DFT results

Sr₂Au₆Si₃ [R3̄c, #167] by DFT (r2SCAN) -> atomic volume 19.7 Å3/atom
LiAg₃Cu₄Al₈Te₁₆ [I4̄, #82] by HSEsol -> formation energy from the elements -0.52 eV per atom
Al₂₃B₅₀ [P1̄, #2] by DFT (r2SCAN) -> atomic volume 8.6 Å3/atom
Gd4Ga2O9 [P21/c] by r2SCAN (on a learned potential's structures, which DFT didn't relax again where its forces were small, with any size correction from that potential's own relaxations) -> lowest energy barrier for long-range migration of interstitial Cu 0.745 eV
Cu2CdGeTeSe3 [Cm], (10-1) surface by r2SCAN+rVV10 (remark: may be polar) -> specific surface energy 0.56 J/m2
K₄HfSe₄ [P4₂/nmc, #137] by r2SCAN+rVV10 -> atomic volume 34.0 Å3/atom
SrMn4O8 [I4/m] by DFT (r2SCAN) -> incompressibility 172 GPa
Al₂Si₂O₇ [C2/c, #15] by hybrid DFT (HSE06) -> theoretical lowest direct bandgap 7.26 eV
Sr₂Zn₃As₂O₂ [I4/mmm, #139] by DFT (r2SCAN) -> magnetic moment 0.00 μB per atom
In₃₆RhTe₁₇Se₁₈ [P3m1, #156] by r2SCAN+rVV10 -> magnetic moment 0.00 μB per atom
tricalcium aluminate [R3̄m, #166], (011̄2) facet by HSE06, as a correction to r2SCAN (remark: a learned potential puts a cut that couldn't be used 0.13 J/m² lower; the crystal distorts in a learned potential) -> ionization energy of the lowest-energy surface (HSE06) 4.69 eV, electron affinity χ calculated with HSE06 -0.01 eV
double perovskite Ba2ScTaO6 [Fm-3m] by hybrid DFT (HSE06) -> theoretical lowest direct bandgap 4.70 eV, theoretical band gap including spin-orbit coupling 4.63 eV, density 7.13 g/cm3, energy relative to competing phases -88 meV per atom; vs experimental value: band gap 4.66 eV (powder, diffuse reflectance)